Computed values

| crystal | symmetry | functional | remark | energy of formation [eV per atom] | experiment |
|---|---|---|---|---|---|
| Al2LaMg | P4/mmm, tetragonal | optPBE-vdW | - | -0.3 | - |
| Mo2SiGe | Cmmm, orthorhombic | WC | doubtful: it includes the strain energy of another functional's geometry | 0.0 | - |
| Cd3Zn2Se2S2Te | Imm2 | DFT (r2SCAN) | - | -0.8 | - |
| Ga5N3PAs | Imm2, orthorhombic | DFT (r2SCAN) | - | -0.3 | - |
| PbCl4 | I-42m, tetragonal | vdW-DF-cx | - | -0.7 | - |
| FrPdH2 | Cmcm | DFT (r2SCAN) | - | -0.3 | - |
| Mg5STe4 | R3m, rhombohedral | DFT-PBEsol | - | -0.9 | - |
| InGa2P2Bi | Cm, monoclinic | DFT (r2SCAN) | - | -0.3 | - |
| MgGa2TiO6 | R3 | RPA@r2SCAN | - | -2.6 | - |
| NbFeP | F-43m | DFT (r2SCAN) | - | -0.6 | - |
| K3Bi3Te2SSe3 | Cm | DFT (r2SCAN) | - | -0.8 | - |
| Pb2SnMgSe4 | Pm | DFT-PBEsol | - | -0.5 | - |
| Mo3S5Te | P3m1, trigonal | vdW-DF3-opt1 | - | -0.7 | - |
| In3Zr2HfMg6 | C2/m, monoclinic | DFT-PBEsol | - | -0.2 | - |
| Sn2Pd3Ca2 | R3m, rhombohedral | DFT (r2SCAN) | - | -0.7 | - |
| AlGaCu2Te4 | I-42m, tetragonal | r2SCAN+D3(BJ)-ATM | - | -0.4 | - |
| TaSiAs | P4/nmm | r2SCAN+SOC | - | -0.5 | - |
| K5PS | P4/mmm, tetragonal | SOGGA | - | -0.5 | - |
| CdAgLaP2 | P3m1, trigonal | SCAN+rVV10 | - | -0.8 | - |
| PbMnO3 | R-3, rhombohedral | SCAN | doubtful: it includes the strain energy of another functional's geometry | -1.8 | - |
| Ir3Ti2Li | P4/mmm, tetragonal | hybrid DFT (HSE06) | - | -0.9 | - |
| GaSbSSe3 | P1 | PET-OMAD-S (machine-learned potential) | - | -0.2 | - |
| Li5InO4 | P2/m | r2SCAN+rVV10 | - | -2.0 | - |
| Cu4HfMg | F-43m, cubic | DFT (LDA) | - | -0.2 | - |
| Li3TlKI5 | Cm, monoclinic | MACE-MPA-0 (machine-learned potential) | - | -1.3 | - |
| GaAg2NaCl6 | R3, rhombohedral | PET-OMat-S (machine-learned potential) | - | -1.1 | - |
| AuAsO4 | I-4, tetragonal | DFT (r2SCAN) | doubtful: two programs disagree under PBEsol | -0.8 | - |
| Sn3S4Se2 | P3m1 | r2SCAN+D3(BJ) | - | -0.5 | - |
| GaZr2 | P6_3/mmc, hexagonal | r2SCAN+D3(BJ) | - | -0.5 | GaZr2 (I4/mcm): formation enthalpy = -160 kJ/mol (give or take 0.022, by direct synthesis calorimetry) |
| PtCa4 | P2/m, monoclinic | DFT-PBEsol | - | -0.4 | - |
| Sn3NbS2Se6 | P3m1, trigonal | r2SCAN+D3(BJ)+SOC | - | -0.4 | - |
| Zn2RuSc | I4/mmm, tetragonal | optB88-vdW | - | -0.4 | - |